crystal	space group	method	largest spin moment on one atom [μB]	measured
BaNi₂As₂O₈	R-3, #148	GGA-PBEsol	1.565	ordered moment 2 μB (for Ni, 4.2 K, neutron diffraction)